DFT (PBE) gives VTaTi₂Ge₂Si₆ [C2, monoclinic] a density of states N(E) averaged over approximately E_F ± 0.4 eV of 0.327 states/eV per atom.

PET-OMAD-S (machine-learned potential) gives neutral interstitial S in Zn₃Cd₃S₂Te₄ [P3m1, trigonal] (36-atom cell, μ_i = μ_i(pure element)) an E_form of 1.00 eV.

DFT (PBE) predicts that a (100) slab of Ta-Mo compound TaMo [Cmmm, orthorhombic] (film 9.7 angstroms in thickness) has an electron work function of 3.87 eV.

DFT (PBEsol) predicts that Si-site P (site 4 of 9) in ordered Ge₀.₁Si₀.₉ [R3m, rhombohedral] (1 out of 36) has an a-axis length of 3.860 Å, a length of lattice vector c of 46.87 Å, an average bond length at the dopant site (4 nearest neighbors) of 2.346 Å and a per-atom volume change ΔV/V_0 of -0.660 %.

PET-OMat-S (machine-learned potential) gives InAlPAs [Pm, monoclinic] a heat of formation of -0.38 eV atom⁻¹.

DFT (PBE) gives the (110) surface of BN [F-43m] (8.9 Å film) a calculated minimum direct band gap of 2.692 eV. Experimentally, BN (hexagonal (h-BN), P63/mmc) has a smallest direct gap of 6.45 eV (film, doped, 300 K, photocurrent excitation spectroscopy).

DFT (PBE) gives a (001) slab of Co-Al compound CoAl₂ [P2/m, monoclinic] (film 12.7 angstroms in thickness) a density of states N(E) averaged over approximately E_F ± 0.2 eV of 0.592 states/eV per atom.

MACE-MPA-0 (machine-learned potential) gives NaPd₂O₃ (sodium palladium oxide) [R3̄m, rhombohedral] a bulk modulus B_0 of 50 GPa.

DFT (PBEsol) gives the Al₂Ga₂GeO₈ (001) surface [C2/m, monoclinic] (film 7.6 angstroms in thickness) an E_vac − E_VBM of 6.75 eV.

PBE+D3(BJ) predicts that a neutral Sb vacancy defect (site 1 of 4) in ordered Sb₂Se₁.₅Te₁.₅ [P1, triclinic] (30-atom cell, μ_i = μ_i(pure element)) (remark: doubtful) has an E_form of 1.57 eV.

revTPSS gives a sheet of 2H-WTe2 [P63/mmc] (3 layers) a directional harmonic mean hole mass ⟨1/m_h*⟩⁻¹ of 0.415 mₑ.

DFT (PBE) gives the ordered Mg₀.₅Zn₀.₅O (112̄0) surface [R3̄m, rhombohedral] (film 4.5 angstroms in thickness) an EA of 3.71 eV.

LDA+U gives a sheet of FeOCl [Pmmn] (2 layers) a largest on-site spin moment of 4.088 μB.

SevenNet-l3i5 (machine-learned potential) predicts that N-site P (site 3 of 6) in AlB₅N₆ [Cm, monoclinic] (1 out of 24) has a substitution energy of 3.31 eV.

DFT (r2SCAN) predicts that orthorhombic PdGe has a heat of formation of -0.43 eV atom⁻¹.

PBE+D3(BJ) gives a neutral Se-on-S antisite in HfSSe [P3m1, trigonal] (27-atom cell, μ_i = μ_i(pure element)) an E_form of 0.56 eV.

DFT (PBE) gives the TiBrCl (100) surface [P4/nmm, tetragonal] (film 11.5 angstroms in thickness) an EA of 3.88 eV.

PET-MAD-S 1.6 (machine-learned potential) predicts that ordered Hf₀.₅Zr₂.₅N₄ [R3̄m, rhombohedral] has a heat of formation of -1.87 eV atom⁻¹.

DFT (PBEsol) predicts that CdMgZnO₃ (cadmium magnesium zinc oxide) [P1, triclinic] has a mean atomic volume of 13.2 Å3/atom.

optB88-vdW predicts that the Cu-Au-Ag-Sn compound Cu₇AuAg₄Sn₄ [P4̄3m, cubic] has a density of states N(E) averaged over approximately E_F ± 0.4 eV of 0.230 states/eV per atom.

RPBE gives Pd substituting for Co in CoNiGe2Si2 [R3m] (1 in 4) (remark: doubtful) a substitution energy of 0.50 eV.

RPBE+D3 predicts that the Rb₃BrI₂ (110) surface [P4/mmm, tetragonal] (film 9.1 angstroms in thickness) (remark: doubtful: it includes the strain energy of another functional's geometry) has an E_surf of 0.23 J/m^2.

PBE+D3 predicts that the ordered Cs₀.₅Rb₀.₅O (100) surface [Imm2, orthorhombic] (film 6.3 angstroms in thickness) has an EA of 1.33 eV.

MACE-MPA-0 (machine-learned potential) gives Ce2Cu3Zn [Cm] (remark: without LO-TO splitting) a highest optical phonon frequency at Γ of 168 cm^-1.